Simulation summary

With rev-vdW-DF2, we obtain for germanium disulfide (GeS2) (space group P4_2/nmc, #137) a cell volume per atom of 22.2 Å³ per atom. When GeS2 (I-42d) is measured, the volume is 22.88 Å³/atom (diffraction).
With LDA, we obtain for Pt1 S6 Sn1 Ti1 (space group R3, #146) (+2.4% (0001) biaxial strain) (remark: doubtful: the cells may differ in a second way, such as a distortion that only some of them made, so their differences needn't come from the stated change) a strain energy of 8.022 meV atom⁻¹.
With HSE06, we obtain for NiBiSe (space group Pmn21) an E_form of -0.27 eV per atom.
With HSEsol+SOC, we obtain for InGa2BAs3P (space group Cm) an effective mass of electrons of 0.14 m_0.
With PBEsol, we obtain for CrVO4-type aluminium phosphate a K0 of 127 GPa. As measured, it has a bulk modulus of 118 GPa.
Calculations on Co3 In1 Mg2 (space group Cmmm, #65) with PET-OMat-S (machine-learned potential) yield a min. optical phonon freq. at Γ (imag. as negative) of 23.76 1/cm.
With LAK, we obtain for Al2 Cu1 Ti1 (space group P4mm, #99) (remark: doubtful: it includes the strain energy of another functional's geometry) an E_form of -0.19 eV per atom.
Calculations on As1 Ga2 In5 Sb6 (space group R3m, #160) with HSE06 yield an E_form of -0.23 eV per atom.
Calculations on SiSSe (space group Cmmm) (at 2 GPa) with rev-vdW-DF2 yield a cell volume per atom of 22.4 Å³ per atom.
With r2SCAN, we obtain for Ni3 Sn1 (space group Pm-3m, #221) (with the lattice vectors of Ni3Ga) a ⟨dNN⟩ of 2.503 Å and an average of the 12 shortest interatomic distances from the Sn site of 2.503 Å.
Calculations on Hf1 Pt2 Ru2 Sb4 Ti3 (space group C2, #5) with SevenNet-l3i5 (machine-learned potential) yield an isotropic aggregate VS of 2.070 km s⁻¹ and a Debye temperature ΘD from the average sound velocity of 255.1 K.
With r2SCAN+D3(BJ), we obtain for SnGe7C2 (space group I-4m2) a cell volume per atom of 18.9 Å³ per atom.
Calculations on Cu2 O4 Sc1 Y1 (space group P-3m1, #164) with r2SCAN+D3(BJ)-ATM (remark: doubtful) yield a hole effective mass (harmonic mean over directions) of 4.678 m_0.
Calculations on RaPbSeO6 (space group P312) with PBEsol yield a theoretical bandgap of 1.49 eV.
Calculations on Ge1 Ru1 (space group Pm-3m, #221) with r2SCAN yield a K0 of 231 GPa.
Calculations on spinel titanium disulfide (biaxially strained by -2.25% in the (110) plane, cell otherwise fixed) with r2SCAN (remark: without LO-TO splitting) yield a highest-frequency Γ mode without LO–TO splitting of 397 1/cm.